Calculations on C40 TaSi2 in P6422 with r²SCAN0 yield a heat of formation of -0.55 eV atom⁻¹. Measurements on it find a formation enthalpy of -27.9 kcal/mol (298 K). Calculations on monoclinic H62Mg48O147Si34 in Pm with revPBE+D3 yield a compression modulus of 67 GPa. With HSEsol, we obtain for antifluorite dimagnesium germanide an electronic contribution to the dielectric constant of 13.3. Experiment gives Mg2Ge (Fm-3m) an electronic permittivity of 13.9. With DD-r²SCANH, we obtain for monoclinic nickel diphosphide (geometry: r2SCAN) a calculated minimum direct energy gap of 0.82 eV. When it is measured, the band gap is 0.5 eV (monoclinic, polycrystal, thermal gap, extrapolated to 0 K, resistivity versus temperature). With PBE, we obtain for rock-salt muriate of potash in Fm-3m (remark: without LO-TO splitting) a top zone-centre optical mode of 126 cm^-1. Experimentally, it has a highest zone-centre phonon of 145.4 cm⁻¹. Calculations on B2 caesium iodide with HSE06 yield a calculated band gap of 4.70 eV. Experimentally, CsI (Pm-3m) has a band gap of 6.2 eV. Calculations on tetragonal Cu2O5S2Sc2Sr3 in I4/mmm (geometry: r2SCAN) with CAM-B3LYP yield a calculated minimum direct energy gap of 6.02 eV. Experimentally, it has a band gap of 3.11 eV (powder, diffuse reflectance). Calculations on α-manganese(II) molybdate in C2/m with r²SCANh yield a lattice parameter a of 10.479 Å, a cell length b of 9.483 Å, a lattice parameter c of 7.140 Å and an angle β between lattice vectors a and c of 106.42 deg. Experimentally, MnMoO4 (C2/m) has a = 10.469, b = 9.516, c = 7.143 Å (single crystal, single-crystal X-ray diffraction, on the paper's own axes). With HSEsol, we obtain for NbCo3 in P63mc an average volume per atom of 12.7 Å3/atom. Calculations on NdFeO3 in Pnma with AM05 yield an average volume per atom of 11.7 Å3/atom. As measured, NdFeO3 (Pnma) has a volume of 11.82 Å³/atom (293 K, diffraction). Calculations on luberoite (Pt5Se4) with rVV10 yield a lattice parameter a of 6.752 Å, a cell length b of 4.742 Å, a lattice parameter c of 11.456 Å and an angle β between lattice vectors a and c of 101.50 deg. Measurements on it find a = 6.584, b = 4.602, c = 11.1 Å (single crystal, X-ray diffraction, on the paper's own axes). With HSE06, corrected for spin-orbit coupling, we obtain for monoclinic Ag7P3PbS12 in P21/c (remark: it relaxed far from the starting structure) a calculated band gap of 2.56 eV. In experiments on Ag7P3PbS12 (monoclinic), the band gap is 2.09 eV. Calculations on monoclinic BiO12P3Pb3 in Cc (geometry: r2SCAN) with G0W0 and the Bethe-Salpeter equation, for the lowest exciton, which may be dark or indirect yield a calculated optical bandgap of 5.38 eV. With r²SCAN+D4, we obtain for defect stannite HgIn2Te4 a lattice parameter a of 6.234 Å and a lattice parameter c of 12.729 Å. As measured, it has a = 6.186, c = 12.37 Å (defect stannite). Calculations on Sr-åkermanite (Sr2MgSi2O7) in P-421m with PBE0 yield a calculated band gap of 7.05 eV. Experiment gives Sr2MgSi2O7 (P-421m) an optical gap of 7.29 eV (powder, 10 K, host exciton peak in synchrotron VUV excitation spectrum). With HSE06, we obtain for tetragonal calcium wolframate a C33 of 123 GPa, a C44 of 30.6 GPa and a C66 of 38.6 GPa. Measurements on it find a C33 of 132.4 GPa (1.5 K, ultrasound velocities), a C44 of 33.5 GPa (tetragonal, single crystal, 298 K) and a C66 of 44.9 GPa (single crystal, 293 K). Calculations on hexagonal AgGeYb in P-62m with BLYP yield a local spin moment on Yb of 0.00 μ_B. Experimentally, it has an ordered moment of 1.62 μB (for Yb, neutron diffraction). With r²SCANh, we obtain for rhombohedral Co3S2Sn2 in R-3m a heat of formation of -0.26 eV atom⁻¹. Calculations on orthorhombic zinc selenite in Pbca with r²SCAN yield a cohesive energy of 3.68 eV atom⁻¹. Calculations on antifluorite disodium telluride with HSEsol yield a calculated minimum direct energy gap of 2.84 eV. Calculations on L21 Cu2NiSn with optB86b-vdW yield a total magnetic moment per atom of 0.00 Bohr magnetons per atom. Calculations on Yb2CdS4 in Fd-3m with revPBE yield a heat of formation of -1.30 eV atom⁻¹. With HSE06, we obtain for marcasite-type ruthenium diantimonide a lattice parameter a of 5.941 Å, a cell length b of 6.677 Å and a lattice parameter c of 3.178 Å. Experimentally, it has a = 5.951, b = 6.674, c = 3.179 Å (X-ray diffraction, on the paper's own axes). With HSE06, we obtain for 1T-ZrSe2 in P-3m1 (remark: the highest of several in any direction) an ωLO(Γ) of 268 cm^-1.